DFT results

[r²SCANh] Cd3Zn7Al4Se15 (P1), neutral Cd vacancy, Cd-rich: ΔE_f = 0.23 eV
[DFT-r2SCAN] Th2ZrO6 (C2/c), (310) facet: surface energy per unit area = 0.93 J/m²
[r²SCAN+rVV10] Na3As (P6_3/mmc): net magnetization = 0.00 μ_B/atom
[DFT-r2SCAN] MnNiRh2Ga2 (Immm): calculated VBM–CBM gap = 0.00 eV
[r²SCAN+U] Mg5Co2O8 (Immm): E_form = -2.41 eV per atom
[HSEsol] zinc-blende InAs (F-43m): mean atomic volume = 27.6 Å³ per atom [measured: volume = 27.79 Å³/atom (diffraction)]
[DFT-r2SCAN] Ni2RhCu (P4/mmm): calculated VBM–CBM gap = 0.00 eV
[RPBE] Co5Al4Si6 (R-3m), (0001) facet, slab: large: RPBE-calculated hydrogen adsorption energy ΔE_H* = -0.35 eV, RPBE-calculated sulfur adsorption energy ΔE_S* = -0.99 eV, hydrogen adsorption energy minus sulfur adsorption energy calculated with the RPBE functional = 0.64 eV
[DFT-r2SCAN] Lu6WO12 (R-3), (21-31) facet: surface energy per unit area = 1.13 J/m²
[DFT-r2SCAN] orthorhombic LaTaO4: calculated VBM–CBM gap = 3.88 eV
[DFT-r2SCAN] BaPd2Si2 (I4/mmm), (001) facet, another termination: surface energy per unit area = 0.90 J/m²
[DFT-HSE06] B9C2N9 (Pm): calculated smallest direct gap = 0.61 eV